Simulation summary

- C54 TiSi2 (space group Fddd): optB88-vdW formation energy -0.45 eV/atom [experimental value: formation enthalpy -170 kJ/mol, or -0.59 eV per atom (give or take 0.029, by high-temperature calorimetry)]
- chalcopyrite manganese germanium diarsenide: HSEsol (remark: in its own antiferromagnetic order) net magnetization 0.00 μ_B/atom
- wakefieldite (yttrium orthovanadate): revPBE+D3 lattice parameter along the a axis 7.137 Å, unit cell dimension c 6.304 Å [experimental value: a = 7.118, c = 6.289 Å (zircon type, single crystal)]
- 2H-tin disulfide (space group P$\bar{3}$m1, No. 164): r²SCAN0, Reuss's bound, as under hydrostatic pressure bulk modulus 11 GPa [experimental value: bulk modulus 27.9 GPa]